anatase TiO2 (I41/amd) (+1.5% uniaxial strain along [110]) was studied in GFN1-xTB (tight binding), where its volume equals 10.2 Å^3/atom. In experiments on unstrained TiO2 (I41/amd), the volume is 12.01 Å³/atom (diffraction).
tetragonal Ba$_{2}$ScAgO$_{4}$ (P4/mmm, #123) was studied in r²SCAN, where its lowest q = 0 optical phonon frequency ν$_{opt}$ (minus sign if imaginary) equals 78.65 cm⁻¹, its average high-frequency dielectric constant equals 4.475, its n$_{∞}$ (orientational average) equals 2.115 and its refractive index difference n$_{e}$ − n$_{o}$ equals 0.075.
CdB2O4 (Cccm) was studied in HSE, where its formation energy equals -2.04 eV/atom.
Within r²SCAN, cubic MgMo$_{2}$Se$_{4}$ (Fd$\bar{3}$m, #227) (remark: not the ground state) is found to have a volumetric mass density of 5.282 g cm⁻³, a mean nearest-neighbour distance of 2.601 angstrom, a unit cell dimension a of 11.02 angstrom and an average of the 4 shortest interatomic distances from the Se site of 2.630 angstrom.
Within GGA-PBEsol, monoclinic RbVOCl$_{4}$ (C2, #5) is found to have a Θ$_{D}$ (elastic) of 146.9 K.
Within PET-OMat-S (machine-learned potential), cubic tantalum carbide (-1.6% (110) biaxial strain) is found to have a volume of 11.0 Å^3/atom. When unstrained TaC (Fm-3m) is measured, the volume is 11.04 Å³/atom (diffraction).
tetragonal CuLa$_{2}$N$_{2}$ (I4/mmm, #139) was studied in SOGGA, where its formation energy equals -1.10 eV/atom.
PbBiVO5 (P-1) (at 5 GPa) was studied in GGA-PBEsol, where its unit cell dimension a equals 5.440 angstrom, its cell parameter along the b axis equals 6.865 angstrom, its c-axis lattice parameter equals 7.091 angstrom, its volumetric mass density equals 8.129 g cm⁻³, its mean nearest-neighbour distance equals 1.906 angstrom and its shortest O–neighbor distance in the first coordination shell equals 1.696 angstrom. In the lab, PbBiVO5 (P-1) shows a = 5.609, b = 7.111, c = 7.298 Å (298 K, X-ray and neutron diffraction, on the paper's own axes).
rhombohedral MgLa$_{2}$SnO$_{6}$ (R$\bar{3}$, #148) was studied in SOGGA (remark: without LO-TO splitting), where its highest Γ-point phonon frequency equals 671 cm⁻¹. Experimentally, MgLa2SnO6 (P21/c) has a highest zone-centre phonon of 668.6 cm⁻¹ (powder, Raman).
Within GGA-PBEsol, niggliite (PtSn) (remark: without LO-TO splitting) is found to have a highest Γ-point phonon frequency of 191 cm⁻¹.
orthorhombic BaO$_{3}$ (Aea2, #41) was studied in GGA-PBEsol, where its static dielectric constant equals 10.2.
rhombohedral ZrCu$_{3}$NiGa (R3m, #160) was studied in HSE, where its computed bandgap equals 0.00 eV.